Simulation summary

* SnPbGe2Se4 (space group P4/mmm): LDA volume 24.1 Å³ per atom
* Al2O3 (space group R-3): GGA-PBE volume 9.2 Å³ per atom; vs experiment: Al2O3 (R-3c): volume 8.50 Å³/atom (diffraction)
* Mn6AlGaC2 (space group Fm-3m): AM05 calculated band gap 0.00 eV
* Ti2WSi6 (space group C222), (001)-oriented surface, film 19.4 angstroms in thickness: r²SCAN (remark: doubtful: it includes the strain energy of another functional's geometry) surface energy 2.09 J/m²
* HfSSe, 2D slab: r²SCAN (remark: doubtful) ionization energy 5.96 eV
* Hf2SnS3Se3, 2D slab: GGA-PBE lattice constant a 3.736 Å, lattice constant b 19.43 Å, height between the outermost atoms 3.401 Å
* MgCu2-type CaAl2, germanium on the aluminum site (GeAl), 1 out of 16: MACE-MPA-0 (machine-learned potential) substitution energy -0.26 eV
* MoNiP (space group P-62m), arsenic on the phosphorus site (AsP) (3-fold site), 16.7% As substitution: PW91 density of states within about 0.4 eV of the Fermi level 0.671 states/eV per atom
* Ta2AsP (space group Imm2), (010)-oriented surface, film 6.8 angstroms in thickness: GGA-PBE density of states within about 0.2 eV of the Fermi level 0.539 states/eV per atom
* GeBiSbTe4 (space group R3m), sheet, 1 layer: optB88-vdW (remark: doubtful) ionization energy 4.82 eV
* GeSi2N4 (space group Cc), neutral N vacancy (site 3 of 4), 28-atom cell, from the pure elements: PET-OMat-S (machine-learned potential) formation energy 3.60 eV
* MgCuCr4Se8 (space group F-43m): GGA-PBE (remark: doubtful) density of states within about 0.4 eV of the Fermi level 0.285 states/eV per atom, spin polarisation near the Fermi level 75.21 %